Q: What does LDA give for MgAg [R-3m]?
A: The calculated band gap is 0.00 eV.
When MgAg (Pm-3m) is measured, the band gap is 0 eV (metallic, no gap).

Task: estimate the PBE result for the (100) surface of Na2La2Sb2O [Imm2] (4.7 Å film).
Answer: calculated band gap 1.06 eV

Task: estimate the PBE result for the (100) surface of SrCu2O3 [Pmmn] (6.0 Å film).
Answer: calculated band gap 0.00 eV

Q: What does rVV10 give for Hf3S5Se [Cm, #8]?
A: The calculated band gap is 0.72 eV.
In the lab, Hf3S5Se (alloy, P-3m1) shows a band gap of 1.73 eV (300 K, optical absorption edge).

Task: estimate the HSE06 result for a (11-20) surface slab of Ta2AsP (about 10 Å thick, with Bi for the outermost As) (remark: doubtful: the gap is so narrow that the bands may be crossed or inverted).
Answer: calculated band gap 0.04 eV

Q: What does PBEsol give for a (100) slab of Ga3N2As [Imm2, #44] (5.1 Å film)?
A: The calculated band gap is 0.96 eV.

Task: estimate the LDA result for SrCaC2O6 [R-3].
Answer: calculated band gap 4.94 eV

Task: estimate the WC result for a (110) slab of Heusler AuAgZn2 (8.8 Å film).
Answer: calculated band gap 0.00 eV

Q: What does HSEsol give for Li4AgAuF10 [Amm2, #38]?
A: The calculated band gap is 1.92 eV.

Task: estimate the HSE06@PBE result for a (110) surface slab of Na2Te (about 8 Å thick).
Answer: calculated band gap 2.57 eV

Q: What does HSE06@PBE give for a (100) slab of orthorhombic ZnGeN2 (5.4 Å film)?
A: The calculated band gap is 2.75 eV.
Experimentally, bulk ZnGeN2 (Pna21) has a band gap of 3.4 eV (photoluminescence).

Task: estimate the LDA result for Al3Ga2P5 [I-4m2].
Answer: calculated band gap 1.45 eV